Ba2Sb (I4/mmm), (100) surface, 5.3 Å film
functional: DFT (PBE)
calculated band gap: 0.00 eV

hexagonal lanthanum sesquioxide, (112̄0) face, film 7.8 angstroms in thickness
functional: HSE06@PBE
calculated band gap: 4.07 eV
measured: bulk La2O3 (P-3m1): band gap 5.5 eV

L10 GaMn (P4/mmm), (110) face, film 11.3 angstroms in thickness
functional: DFT-LDA
calculated band gap: 0.00 eV

SnSSe (P6₃mc), sheet, layer count 4
functional: PBE+D3(BJ)
calculated band gap: 0.46 eV
measured: SnSSe (alloy, P-3m1): band gap 1.59 eV (nanostructure, diffuse reflectance)

wurtzite cadmium(II) telluride (P6₃mc), (101̄0) face, film 8.1 angstroms in thickness
functional: HSE06@PBE
calculated band gap: 2.01 eV
measured: CdTe (P63mc): band gap 1.47 eV (film, UV-Vis absorption)

ZrHfSr₄O₈ (P2/m)
functional: LAK
calculated band gap: 4.02 eV

Au₂Mn (I4/mmm), (001) face, film 13.0 angstroms in thickness
functional: DFT (PBEsol)
calculated band gap: 0.00 eV

ScInN2 (C2/m), (010) surface, 6.5 Å film
functional: DFT (PBEsol)
calculated band gap: 0.38 eV

AlZr₂N MAX phase, (101̄0) face, film 8.4 angstroms in thickness
functional: DFT (PBEsol)
calculated band gap: 0.00 eV

In2AlP2As (Cm), (010) surface, 10.3 Å film
functional: DFT (r2SCAN)
calculated band gap: 1.38 eV

ZrPI (P3m1), sheet, 3 layers
functional: AM05
calculated band gap: 0.00 eV

Hf3SeS5 (P31m)
functional: MS2
calculated band gap: 0.91 eV
measured: Hf3SeS5 (alloy, P-3m1): band gap 1.73 eV (300 K, optical absorption edge)